With DFT-PBEsol, we obtain for B3 AlP a mean atomic volume of 20.5 Å³ per atom.
Calculations on Ni4Ag3In3 in P2/m with HISS yield a mean atomic volume of 16.7 Å³ per atom.
Calculations on P8S9 in R-3m with rev-vdW-DF2 yield a mean atomic volume of 18.3 Å³ per atom.
With PET-OMat-S (machine-learned potential), we obtain for sodium yttrium scandium telluride (Na$_2$YScTe$_4$) in #10 a mean atomic volume of 30.8 Å³ per atom.
Calculations on C$_2$H$_3$AuClN in #11 (under an applied pressure of 0.5 GPa) with rVV10 yield a mean atomic volume of 13.5 Å³ per atom.
Calculations on ordered Zr$_{0.75}$Ti$_{0.25}$O$_2$ in #215 (under biaxial strain of +1.2% in the (001) plane) with MACE-MPA-0 (machine-learned potential) yield a mean atomic volume of 11.5 Å³ per atom.
Calculations on Re$_2$Co$_3$Zn intermetallic in #164 with DFT-r2SCAN yield a mean atomic volume of 12.5 Å³ per atom.
Calculations on rhombohedral S in #148 (under an applied pressure of 0.5 GPa) with DFT (LDA) yield a mean atomic volume of 18.9 Å³ per atom. As measured, S (R-3) at ambient pressure has a volume of 24.10 Å³/atom (diffraction).